Computed values

compound  symmetry  system  method  remark  result  observed
wolframite nickel tungsten oxide  -  -  PBEsol+DMFT  -  largest paramagnetic-state d-shell local moment at long times 1.850 μ_B; max. d-shell μ_inst 1.895 μ_B  -
InLa2Te  Pmmm  -  hybrid DFT (HSE06)  doubtful: it includes the strain energy of another functional's geometry  relative energy vs. the Cmcm polymorph 99.42 meV/atom  -
MnMoWV  P-43m  -  MACE-MPA-0 (machine-learned potential)  -  aggregate shear-wave velocity VS 2.945 km/s; Debye characteristic temperature from elastic data 406.0 K  -
VNaCs2ClF5  I4mm  AFM stacking of FM (001) layers  HSEsol  -  calculated band gap Eg 3.46 eV  -
MgHfZnCd  Cm  -  DFT (r2SCAN)  -  E_f -0.10 eV atom⁻¹  -
L12 titanium trialuminide  -  -3% uniaxial strain parallel to [110]  DFT (r2SCAN)  -  minimum optical phonon frequency ω_min at the Γ point (imaginary modes negative) 270.4 cm-1  -
Zn4HgS3Se2  Imm2  biaxial ε∥ = +2.4%, (100) plane  PET-OMat-S (machine-learned potential)  -  energy difference ΔE with respect to the unstrained lattice 9.044 meV/atom; average in-plane normal stress (+ tensile, − compressive) 2.577 GPa  -
ZnHgSe2  P-4m2  -  DFT (PBEsol)  -  mass density 6.887 g cm⁻³; average distance from each atom to its closest neighbor 2.529 Å; lattice parameter a 4.139 Å; lattice constant c 11.93 Å; mean distance d_avg of the 4 nearest atoms from the Zn site 2.464 Å  -
RhFeLa2Ge4  Amm2  -  TM  -  calculated band gap Eg 0.00 eV  -
ordered Cd0.4Zn0.6Se  I-4m2  biaxial ε∥ = +3.6%, (001) plane  DFT (PBEsol)  -  effective mass of electrons 0.07 mₑ  -
SrAuAg  C2/m  -  SevenNet-l3i5 (machine-learned potential)  without LO-TO splitting  top zone-centre optical mode 126 cm-1  -
CuMg4O5  I4/m  -  MACE-MPA-0 (machine-learned potential)  -  E_f -2.36 eV atom⁻¹  -
AgYSrSe3  Cmcm  biaxial ε∥ = +1%, (100) plane  MACE-MPA-0 (machine-learned potential)  -  volume 26.4 Å³/atom  -
CaCoPtSi2  I-4m2  -  DFT (r2SCAN)  -  calculated band gap Eg 0.00 eV  -
AlB5N3As3  Amm2  -  r²SCAN+rVV10  doubtful: two programs disagree under rev-vdW-DF2  lattice parameter a 6.814 Å  -
Mo2TiWO8  Cm  -  DFT (PBEsol)  -  average DOS within approximately ±0.4 eV of the Fermi level 0.354 states/eV per atom  -
C7H6N2  P21  -  TASK  -  effective mass of electrons 3.41 mₑ  -
AlZn4Hf5  P4/mmm  -  hybrid DFT (HSE06)  without LO-TO splitting  top zone-centre optical mode 287 cm-1  -
Ga5NAs4  Imm2  -  DFT (PBEsol)  -  E_f -0.25 eV atom⁻¹  -
Sr2TeSe2  I4/mmm  -  DFT (PBEsol)  -  calculated minimum direct energy gap 1.449 eV  -
LiPtBa4  C2/m  -  DFT (PBEsol)  -  average DOS within approximately ±0.2 eV of the Fermi level 0.857 states/eV per atom  -
AlGaPAs  Pmm2  biaxial ε∥ = +1.5%, (100) plane  DFT (PBEsol)  without LO-TO splitting  top zone-centre optical mode 404 cm-1  -
In2AlSe3  P1  +2.4% uniaxial strain parallel to [010]  HSE06+D3  -  lattice parameter a 6.806 Å; unit-cell parameter b 6.957 Å; lattice constant c 8.781 Å; mass density 4.752 g cm⁻³; average distance from each atom to its closest neighbor 2.497 Å; min. Al–1NN distance 2.414 Å  -
AgAlHBr3  P1  -  hybrid DFT (HSE06)  -  volume 32.4 Å³/atom  -
La2Cr2C3  C2/m  -  WC  -  calculated band gap Eg 0.00 eV  -
SrBi2PbO6  R3  -  DFT (r2SCAN)  -  strong optical absorption onset E_onset at 10 μm⁻¹ 2.373 eV; reflectance (589 nm) 21.83 %; n(589 nm) 2.754; optical constant k at λ = 589 nm 0.007; n(193 nm) 1.747; optical constant k at λ = 193 nm 1.611  -
AmOBr (americium(III) oxybromide)  P4/nmm  -  rev-vdW-DF2  -  volume 20.2 Å³/atom  volume 20.20 Å³/atom (diffraction)
Sn2BiSbTe5  P1  P1 order with 33% unlike pairs  Hartree-Fock  doubtful: it includes the strain energy of another functional's geometry  energy relative to the Cm ordering 20.80 meV/atom  -
GaAlZn2Ag2Te6  P1  -  TASK  -  effective mass of electrons 0.17 mₑ  -
BaBi2  P21/m  -  MACE-MPA-0 (machine-learned potential)  -  E_f -0.66 eV atom⁻¹  -
Ir3Au  P4/mmm  -  DFT (LDA)  -  average DOS within approximately ±0.2 eV of the Fermi level 0.803 states/eV per atom; average Fermi velocity 5.249 10⁵ m/s  -
ordered Mg0.25Zn0.75Pt  I4/mmm  -  SCAN  doubtful: it includes the strain energy of another functional's geometry  E_f -0.74 eV atom⁻¹  -